compound & space group & theory & cell volume per atom [Å³/atom] & expt. \\
\hline
Co3 Sc1 Zr2 & P-3m1 & DFT (r2SCAN) & 16.2 & - \\
Br2 Mn1 & P-3m1 & r2SCAN+U+rVV10 & 26.9 & - \\
Li1 Nb2 Se4 & R-3m & r2SCAN+rVV10 & 19.9 & - \\
Ca1 Ga1 H1 Si1 & P3m1 & r2SCAN+rVV10 & 16.8 & volume 17.26 Å³/atom (diffraction) \\
C1 N1 Ti2 & Pmmn & DFT (r2SCAN) & 9.8 & - \\
KP7 & P21/m & r2SCAN+rVV10 & 26.1 & - \\
Hg1 I2 & P-3m1 & r2SCAN+rVV10 & 36.2 & Hg1 I2 (P42/nmc): volume 39.46 Å³/atom (diffraction) \\
Mg1 Pd1 Sn1 & Pnma & DFT (r2SCAN) & 19.6 & - \\
Na3TlF6 & R3 & DFT (r2SCAN) & 14.3 & - \\
Cr1 Li1 Te2 & P-3m1 & r2SCAN+rVV10 & 23.1 & - \\
Cs2 Pd2 S4 W1 & C222 & r2SCAN+rVV10 & 25.1 & - \\
Ba1 Bi2 Hg2 & R-3m & r2SCAN+rVV10 & 31.4 & - \\